{"formula": "cubic NiFeV6", "sg": "#200", "xc": "optB88-vdW", "formation energy [eV/atom]": -0.2}
{"formula": "CuZn5O6", "sg": "P3m1", "case": "+2.25% shear strain between [11-20] and [0001]", "xc": "GGA-PBEsol", "remark": "doubtful", "mean density of states in a window of roughly ±0.4 eV centred on EF [states/eV per atom]": 0.244, "spin polarization P close to the Fermi level [%]": -23.28}
{"formula": "orthorhombic GeSi3", "sg": "#25", "case": "under 2 GPa pressure", "xc": "DFT-LDA", "remark": "doubtful", "electron effective mass m* [m0]": 0.33}
{"formula": "rhombohedral Ga4P2AsSb", "sg": "#160", "xc": "PET-OMat-S (machine-learned potential)", "formation energy [eV/atom]": -0.3}
{"formula": "cubic LuSe", "sg": "#216", "xc": "DFT-LDA", "average volume per atom [Å³ per atom]": 28, "lab value": "LuSe (Fm-3m): volume = 21.67 Å³/atom (diffraction)"}
{"formula": "rhombohedral Sb2Te3", "sg": "#166", "case": "+0.5% (0001) biaxial strain", "xc": "PBE+D3(BJ)", "strain along the (0001) plane normal [%]": -0.496}
{"formula": "SnTe2", "sg": "P-3m1", "xc": "vdW-DF-cx", "lowest optical-branch frequency at the BZ center (negative for an imaginary mode) [cm⁻¹]": 108.3}
{"formula": "rhombohedral LiHNb2O6", "sg": "#146", "xc": "AM05", "electron effective mass m* [m0]": 1.74}
{"formula": "tetragonal Al3PAs2", "sg": "#119", "case": "under uniaxial strain of -1.5% in the [100] direction", "xc": "GGA-PBE", "E_strained − E_unstrained [meV per atom]": 1.811, "uniaxial stress σ (positive in tension) [GPa]": -1.724}
{"formula": "trigonal K2Sb2TiS6", "sg": "#147", "xc": "HSEsol", "calculated E_gap [eV]": 1.4}
{"formula": "SrHfO3", "sg": "Imma", "case": "+3% biaxial strain in the (001) plane", "xc": "WC", "calculated smallest valence-to-conduction band gap at the same k-point [eV]": 3.942, "lab value": "SrHfO3 (Pnma): band gap = 6.1 eV (film, spectroscopic ellipsometry)"}
{"formula": "orthorhombic TiWO4", "sg": "#65", "case": "under uniaxial strain of +2.4% in the [100] direction", "xc": "GGA-PBE", "unit-cell parameter a [angstrom]": 6.846, "lattice parameter b [angstrom]": 6.938, "length of lattice vector c [angstrom]": 2.844, "D_calc [g/cm³]": 7.270, "avg. NN distance rNN [angstrom]": 2.009, "minimum distance from O to its nearest neighbors [angstrom]": 2.000}
{"formula": "orthorhombic NbTaP2", "sg": "#44", "case": "+3% (001) biaxial strain", "xc": "r²SCAN", "E_strained − E_unstrained [meV per atom]": 34.48, "mean in-plane stress (negative in compression) [GPa]": 11.21}
{"formula": "PbF2", "sg": "Fm-3m", "case": "-3% biaxial strain in the (111) plane", "xc": "DFT-LDA", "E_strained − E_unstrained [meV per atom]": 10.07, "mean in-plane stress (negative in compression) [GPa]": -3.371}
{"formula": "monoclinic Ga3Y4BN8", "sg": "#6", "xc": "GGA-PBE", "D_calc [g/cm³]": 4.797, "avg. NN distance rNN [angstrom]": 1.919, "unit-cell parameter a [angstrom]": 6.746, "lattice parameter b [angstrom]": 3.674, "length of lattice vector c [angstrom]": 9.607, "angle between the a and c axes of the conventional cell [deg]": 91.16}
{"formula": "tetragonal Rb2BrI", "sg": "#123", "xc": "DFT-LDA", "single-crystal elastic constant C33 [GPa]": 44.81, "single-crystal elastic constant C44 [GPa]": 10.83}
{"formula": "tetragonal NbTaO5", "sg": "#107", "xc": "GGA-PBE", "formation energy [eV/atom]": -2.7}
{"formula": "Ti", "sg": "Im-3m", "case": "at 1.5 GPa", "xc": "GGA-PBEsol", "average volume per atom [Å³ per atom]": 16, "lab value": "Ti (Im-3m) at ambient pressure: volume = 17.68 Å³/atom (298 K, diffraction)"}
{"formula": "Mg2Cd4Se3Te3", "sg": "P3m1", "xc": "MACE-MPA-0+D3(BJ) (machine-learned potential)", "average volume per atom [Å³ per atom]": 31}
{"formula": "trigonal Sn2Zr2S7Se", "sg": "#156", "xc": "r2SCAN+D3(BJ)", "average volume per atom [Å³ per atom]": 23}
{"formula": "trigonal TiReS2Se2", "sg": "#156", "xc": "rev-vdW-DF2", "net spin moment [μB per atom]": 0.1}
{"formula": "monoclinic Sn2GeSi3N8", "sg": "#6", "case": "[010], [100] shear strain component = +1.5%", "xc": "GGA-PBE", "E_strained − E_unstrained [meV per atom]": 0.419, "shearing stress [GPa]": 0.683}
{"formula": "fluorite CdF2", "sg": "Fm-3m", "case": "+2.4% biaxial strain in the (111) plane, other dimensions held", "xc": "PBE+D3", "E_strained − E_unstrained [meV per atom]": 9.805, "mean in-plane stress (negative in compression) [GPa]": 4.487}
{"formula": "MgPtAs2", "sg": "R3m", "xc": "GGA-PBE", "unit-cell parameter a [angstrom]": 4.191, "length of lattice vector c [angstrom]": 19.39, "D_calc [g/cm³]": 6.237, "avg. NN distance rNN [angstrom]": 2.448}